Calculated properties

Q: What does DFT (r2SCAN) give for spinel Ti2MgO4?
A: The a-axis length is 8.462 angstrom, the ρ is 4.035 g/cm3, the average nearest-neighbor distance is 1.979 angstrom, the shortest Ti–neighbor distance in the first coordination shell is 2.050 angstrom and the maximum first-shell bond length around titanium is 2.050 angstrom.
In the lab, Ti2MgO4 (Fd-3m) shows a = 8.474 Å (spinel, normal spinel) and a density of 4.05 g/cm³ (spinel, pycnometry).

Q: What does r2SCAN+rVV10 give for tetragonal InLiO2 (+1.5% (001) biaxial strain)?
A: The theoretical band gap is 2.60 eV.
In the lab, InLiO2 (I41/amd) shows an optical gap of 4.0 eV (from a Tauc plot, at an unstated temperature, by diffuse reflectance, on a powder).